First-principles data

| Crystal | Symmetry | Case | measured | Theory | Remark | Result |
|---|---|---|---|---|---|---|
| TiNb4AlC2 | P-6m2, #187 | - | - | PET-OMAD-S (machine-learned potential) | - | elastic modulus C44 62.29 GPa; Hill-averaged Poisson ratio 0.287; speed of sound (longitudinal, polycrystalline) 6.244 km s⁻¹; transverse elastic wave velocity in the polycrystal 3.413 km s⁻¹; elastic Debye temperature θ_D 464.6 K |
| Cd3SSeTe | Cm, #8 | - | - | SevenNet-l3i5 (machine-learned potential) | - | B_0 44 GPa |
| orthorhombic barium hydride (010) | - | 10.3 Å film | - | PBE0 | - | electron affinity (EA) 0.52 eV |
| tetragonal tungsten disilicide | I4/mmm, #139 | - | - | DFT-PBE | - | near-Fermi-level density of states (DOS, window half-width ≈ 0.2 eV) 0.083 states/eV per atom |
| alpha-tin monoxide | P4/nmm, #129 | ultrathin sheet, 2 layers | SnO (P4/nmm): electron affinity = 3.8 eV (printed film about 4 nm thick, UPS) | vdW-DF-cx | - | electron affinity (EA) 3.61 eV |
| KLuS2 | R-3m | - | a = 3.949, c = 21.871 Å (301 K, diffraction) | DFT-r2SCAN | - | unit cell dimension a 3.956 Å; length of lattice vector c 21.91 Å; ρ_calc 4.668 g/cm³; ⟨d_NN⟩ 2.824 Å; shortest interatomic distance d_min 2.709 Å |
| zinc-blende Si0.5Ge0.5 (110) | - | 7.9 Å film, hydrogen-capped | - | HSE06@PBE | - | electron affinity (EA) 3.08 eV |
| Na3Bi | Fm-3m | (110) surface, 10.8 Å film | - | DFT-r2SCAN | - | ⟨d_NN⟩ 3.160 Å; distance between the top and bottom atomic planes of the slab 8.648 Å; shortest interatomic distance d_min 3.117 Å |
| SnSSe | P2/m | sheet, 1 layer | SnSSe (alloy, P-3m1): band gap = 1.59 eV (nanostructure, diffuse reflectance) | r2SCAN+D3(BJ) | - | calculated bandgap 1.14 eV |
| AgCu2Sn (001) | Cmcm, #63 | 4.4 Å film | - | DFT (LDA) | - | calculated bandgap 0.00 eV |
| bcc tantalum (001) | - | 13.1 Å film | - | DFT-PBEsol | - | ⟨d_NN⟩ 2.783 Å; distance between the top and bottom atomic planes of the slab 11.17 Å; shortest interatomic distance d_min 2.734 Å |
| ordered PtS0.5Se1.5 | P3m1, #156 | phosphorus substitutional on sulfur, 1 in 4 | - | PBE+D3(BJ) | - | substitution energy E_sub 0.26 eV |
| SrCdSi3 (100) | I4mm, #107 | 4.6 Å film | - | DFT-PBEsol | doubtful | near-Fermi-level density of states (DOS, window half-width ≈ 0.2 eV) 0.394 states/eV per atom |
| ordered Mg0.75Zn0.25O | Cmmm, #65 | neutral zinc vacancy, 32-atom cell | - | DFT-r2SCAN | - | mean radial displacement of the defect's first coordination shell (positive outward) 0.112 Å; maximum displacement of a host atom from its unrelaxed position 0.118 Å |
| Ta2NbN3 | Ima2 | - | - | DFT-PBE | - | near-Fermi-level density of states (DOS, window half-width ≈ 0.4 eV) 0.110 states/eV per atom |
| VNbO4 | Pmma, #51 | - | - | DFT-r2SCAN | doubtful: it includes the strain energy of another functional's geometry | formation energy -2.71 eV per atom |